Experimentally, unstrained Ge3N4 (rhombohedral, R-3) has a density of 5.25 g/cm³ (pycnometry). Experimentally, unstrained Ge3N4 (β, P63/m) has a = 8.032, c = 3.078 Å. At the DFT (PBEsol) level, β-germanium nitride in No. 176 (under biaxial strain of -3% in the (0001) plane) shows a lattice constant a of 7.850 Å, a lattice constant c of 3.152 Å, a density of 5.409 g/cm³, a mean distance to the nearest neighbour of 1.819 Å, a shortest distance from Ge to its first shell of neighbours of 1.810 Å and a longest distance from Ge to its first shell of neighbours of 1.837 Å.
At the DFT (LDA) level, a 2D slab of ZrMo₂O₈ (zirconium molybdate) (under an in-plane biaxial strain of +2%) shows an energy relative to the unstrained cell of 5.616 meV/atom and a mean in-plane stress, positive in tension of 1.586 N/m.
According to DFT (r2SCAN), MgGeN₂ (magnesium germanium nitride) in No. 156 (remark: doubtful: it includes the strain energy of another functional's geometry) has a formation energy of -0.49 eV per atom.
Measurements on Fe0.5Pd0.5 (alloy, Fm-3m) find a saturation moment per atom of 1.586 μB. At the DFT (PBEsol) level, FePd (iron palladium) in No. 221 (remark: not the ground state) shows a magnetic moment of 1.70 μB per atom.
At the DFT (PBE) level, Sc3Y2Al3N8 in Cm (-2.4% biaxial strain in the (010) plane) shows an electron effective mass of 0.39 electron masses.
At the PBE+rVV10L level, NiAl₇ in No. 65 shows a density of states within about 0.2 eV of the Fermi level of 0.388 states/eV per atom.
At the DFT (PBEsol) level, rhombohedral bismuth (-1.5% [11̄00] uniaxial strain) (remark: doubtful) shows a density of states within about 0.2 eV of the Fermi level of 0.078 states/eV per atom.
According to SevenNet-l3i5 (machine-learned potential), Pb₄SnS₄Se in No. 160 has a volume of 27.2 Å³ per atom.
According to DFT (PBEsol), Co₃Pd₄Ni₃ in No. 8 (-1.6% [100] uniaxial strain) has a volume of 12.2 Å³ per atom.
At the DFT (PBE) level, a 2D slab of TiPtS₃Se (constrained to the SnPtS₃Se lattice) (remark: doubtful) shows an ionization energy of 6.23 eV.
According to DFT (PBE), Ca2TiCrO6 in P4/mmm has a density of states at the Fermi level of 0.322 states/eV per atom, a spin polarisation near the Fermi level of 99.67 % and a largest spin moment on one atom of 1.799 μB.
At the optB86b-vdW level, BaAl₂HfO₆ in No. 123 (under 7.5 GPa) shows a computed band gap of 2.13 eV.
According to DFT (PBEsol), NbNi₉In₂ in No. 123 (constrained to the NbNi₉Al₂ lattice) has a mean distance to the nearest neighbour of 2.490 Å and a mean distance from the In site to its 12 nearest neighbours of 2.525 Å.
At the WC level, perovskite-type LaRh₃B shows a lowest optical phonon at the zone centre (negative if imaginary) of 81.83 cm⁻¹.
According to revPBE+D3, hexagonal Rb3Sb in P63/mmc (-4.5% uniaxial strain along [1-100]) has a lowest optical phonon at the zone centre (negative if imaginary) of 31.65 cm⁻¹.
According to PBE+rVV10L, a sheet of CdGeI6 (+0.8% biaxial strain in its plane) has a computed band gap of 0.48 eV.